MgRh3Zr2 in #164 by r²SCAN → atomic volume 16.8 A^3/atom
PtTe5 in P-3m1 by r²SCAN → atomic volume 31.3 A^3/atom
Cs5Bi2Sb2 in C2/m by r2SCAN+rVV10 → atomic volume 46.5 A^3/atom
AlNd3O6 in #36 by HSE06+D3 → atomic volume 14.3 A^3/atom
N4Ta3Zr in #221 by r²SCAN → atomic volume 10.9 A^3/atom
Ni2In-type GaMnPt by r²SCAN → atomic volume 15.1 A^3/atom [measured: volume = 15.08 Å³/atom (diffraction)]
Ta2Ni3Ga in P63/mmc by r²SCAN → atomic volume 13.2 A^3/atom
Pd4Pt5 in #139 by r2SCAN+rVV10 → atomic volume 14.9 A^3/atom
MgO9Sr3Ta2 in #164 by r²SCAN → atomic volume 12.8 A^3/atom
Co2Mg3Nd4 in #10 by r²SCAN → atomic volume 26.0 A^3/atom
La3Sc2Ga3O12 in Ia-3d by r²SCAN → atomic volume 13.3 A^3/atom
Sc2CoIn8 in P4/mmm by r²SCAN → atomic volume 21.5 A^3/atom
Au2O3 in Fdd2, no spin by r2SCAN0 → atomic volume 12.9 A^3/atom [measured: Au2O3 (Fdd2): volume = 12.95 Å³/atom (diffraction)]
AgCuHgGeSe4 in I-4 by r2SCAN+rVV10 → atomic volume 24.4 A^3/atom
As4Ga4HgS in #8 by r²SCAN → atomic volume 23.3 A^3/atom
AsCd2Sb3Sn2 in #5 by r2SCAN+rVV10 → atomic volume 32.7 A^3/atom
NScTi2 in #166 by r²SCAN → atomic volume 15.0 A^3/atom
CaO2 in #205 by r²SCAN → atomic volume 13.2 A^3/atom
CdBe2Se3 in Cmc21 by r2SCAN+rVV10 → atomic volume 20.2 A^3/atom
BN in #42 by r2SCAN+rVV10 → atomic volume 8.9 A^3/atom [measured: BN (F-43m): volume = 5.91 Å³/atom (diffraction)]
Ba2TiOF6 in Cc by r2SCAN+U+rVV10 → atomic volume 15.1 A^3/atom [measured: volume = 15.49 Å³/atom (diffraction)]
Fe8Ir in #139 by r²SCAN → atomic volume 12.1 A^3/atom
chalcopyrite AlLiTe2 by r2SCAN+rVV10 → atomic volume 29.6 A^3/atom
As3Ba2Zn2 in #12 by r²SCAN → atomic volume 26.6 A^3/atom